At the Boltzmann equation in PET-MAD, on a structure that the potential relaxed and DFT didn't level, AgSr2ReO6 (space group P21/c) (temperature: 300) shows a share of the lattice thermal conductivity that is tunnelling between modes at 300 K by the Boltzmann equation in a learned potential of 22 %, a share of the heat-carrying phonons' scattering that is by four-phonon collisions at 300 K by the Boltzmann equation in a learned potential of 12 % and a free path beyond which half of the heat is carried at 300 K by the Boltzmann equation in a learned potential of 10.2 nm.
At the the Wannier-Mott model (on r²SCAN's masses and permittivity) level, rhombohedral Li3BaCd2P3 (space group R3m) shows a radius of the exciton by the Wannier-Mott model of 39.2 Å and a binding energy of the exciton by the Wannier-Mott model of 0.020 eV.
At the r2SCAN meta-GGA level, trigonal SnSbTe (space group P-3m1) shows a width of the hyperbolic range of photon energy of 0.00 eV, a chroma C* of 3, a lightness L* of 74, a redness a* of 0.00, a yellowness b* of -3 and a share of sunlight that a flat surface absorbs of 54 %.
At the r²SCAN+rVV10 level, monoclinic sodium tungstate (Na2WO4) (space group C2/c) shows a volume of 13.0 Å³/atom. In the lab, Na2WO4 (Fd-3m) shows a volume of 13.59 Å³/atom (298 K, diffraction).
According to PBE+D3, SbBr2Cl (space group Cc) has a volume of 32.9 Å³/atom.
According to r²SCAN+rVV10, orthorhombic K2PtTe2 (space group Immm) has a density of 5.52 g/cm³, an energy above competing phases of -48 meV/atom and a cohesive energy of 3.53 eV/atom.
At the r2SCAN meta-GGA level, hexagonal Ti2SbP (space group P6_3/mmc) shows a formation energy of -1.01 eV/atom.
According to r²SCAN+rVV10, trigonal Sr2GaHf2N5 (space group P3m1) has a magnetic moment of 0.00 μB/atom.
At the r2SCAN meta-GGA level, trigonal Na3Ac3Se2S4 (space group P-3m1) shows a static dielectric constant of 13.4.
According to r²SCAN+rVV10, rhombohedral Li2MoO3(TeO3) (space group R3) has a volume of 11.5 Å³/atom. Experimentally, Li2MoO3(TeO3) (P21/c) has a volume of 12.17 Å³/atom (293 K, diffraction).
According to r2SCAN meta-GGA, monoclinic Na2ZnGeS4 (space group C2/c) has a formation energy of -0.97 eV/atom.
At the r²SCAN+rVV10 level, trigonal thallium(I) sulfide (Tl2S) (space group P31m) shows a formation energy of -0.42 eV/atom. When Tl2S (R-3) is measured, the formation enthalpy is -22.7 kcal/mol (298 K).
According to vdW-DF-cx, mitrofanovite Pt3Te4 (space group R-3m) has a volume of 23.3 Å³/atom. Measurements on Pt3Te4 (R-3m) find a volume of 23.21 Å³/atom (diffraction).
At the r2SCAN meta-GGA level, hexagonal Y3NiGa5 (space group P-62m) shows a density of 6.51 g/cm³, an energy above competing phases of 13 meV/atom, a cohesive energy of 4.20 eV/atom and a states at Fermi level of 0.25 per eV per atom.
According to r²SCAN+rVV10, RhSi3As3 (space group Cm) has a magnetic moment of 0.00 μB/atom.
According to r²SCAN, from the optical spectrum, tetragonal MgPd2Sn2 (space group P-4m2) has a plasma energy of the free electrons of 6.18 eV.
At the r2SCAN meta-GGA level, Lu2ScRhC4 (space group Immm) shows a formation energy of -0.54 eV/atom.
According to HSE06 hybrid DFT, cubic BiAlF6 (space group Fm-3m) has a calculated band gap of 7.12 eV.
According to vdW-DF3-opt2, CsNb2Te4 (space group Pmm2) has a magnetic moment of 0.00 μB/atom.
According to r2SCAN meta-GGA, tetragonal Hf2ReSi2 (space group P4/mbm) has a magnetic moment of 0.00 μB/atom.
At the r2SCAN meta-GGA level, orthorhombic antimony trisulfide (Sb2S3) (space group Fdd2) shows a volume of 30.1 Å³/atom. In experiments on Sb2S3 (Pnma), the volume is 24.25 Å³/atom (173 K, diffraction).
At the r2SCAN meta-GGA level, tetragonal Sr4BiSbO (space group I4mm) shows a density of 5.28 g/cm³, an energy above competing phases of -3 meV/atom and a cohesive energy of 3.89 eV/atom.
According to r²SCAN with independent particles and HSE06's gap, LiBa2Mg2N3 (space group P63/mmc) (gap: HSE06, wavelength: 589, thickness: 50) has a spread of the onset of absorption between polarisations of 0.02 eV, an absorption coefficient at 589 nm of 4.85 per μm, a limiting solar efficiency of a film 50 nm thick of 12.9 % and an electronic permittivity by independent particles of 6.17.
According to r²SCAN+rVV10, tetragonal KBrCl4 (space group I4/mcm) has a density of 2.50 g/cm³, an energy above competing phases of 61 meV/atom and a cohesive energy of 2.12 eV/atom.
According to r²SCAN+rVV10, from the Fermi surface, orthorhombic SrTe2I (space group Cmcm) has a mean plasma frequency of 6.01 eV.
According to DFT (PBEsol), monoclinic neodymium tantalate (NdTaO4) (space group P2_1) has an electronic permittivity of 5.11, a lowest optical vibration at Γ of 61 cm⁻¹, a highest vibration at Γ, with the longitudinal shift of 874 cm⁻¹ and a mean frequency of the polar vibrations of 151 cm⁻¹. When NdTaO4 (M-type fergusonite, I2/a, C2/c) is measured, the electronic permittivity is 4.57 (ceramic, 300 K, infrared reflectivity fit).
According to r²SCAN+rVV10, rhombohedral NaICl2 (space group R-3m) has a volume of 30.8 Å³/atom.
According to r²SCAN, from the optical spectrum, tetragonal Pt2NiGe (space group I4/mcm) has a plasma energy of the free electrons of 1.75 eV.
According to r²SCAN+rVV10, monoclinic KAu(SH)2 (space group C2) has a highest vibration at Γ, without the longitudinal shift of 2452 cm⁻¹, a strongest Raman line between 120 and 400 cm⁻¹ of 287 cm⁻¹, a scattering efficiency of the strongest Raman line between 120 and 400 cm⁻¹ of 266.3 10⁻⁹ per cm and steradian, a scattering efficiency of all the Raman lines between 120 and 400 cm⁻¹, longitudinal ones aside of 660.1 10⁻⁹ per cm and steradian and a share of the strongest Raman line between 120 and 400 cm⁻¹ in the spectrum's area of 7 %.
According to DFT (PBEsol), hexagonal LiRe2Rh3 (space group P-6m2) has a resistivity at 300 K of 16.4 μΩ cm.
According to r²SCAN+D4, trigonal GaAl2Se3Br2 (space group P-3m1) has a density of 4.00 g/cm³ and an energy above competing phases of 11 meV/atom.
At the DFT-LDA level, rhombohedral Zn8Al (space group R-3m) shows a repulsion by spin fluctuations μₛ of 0.04.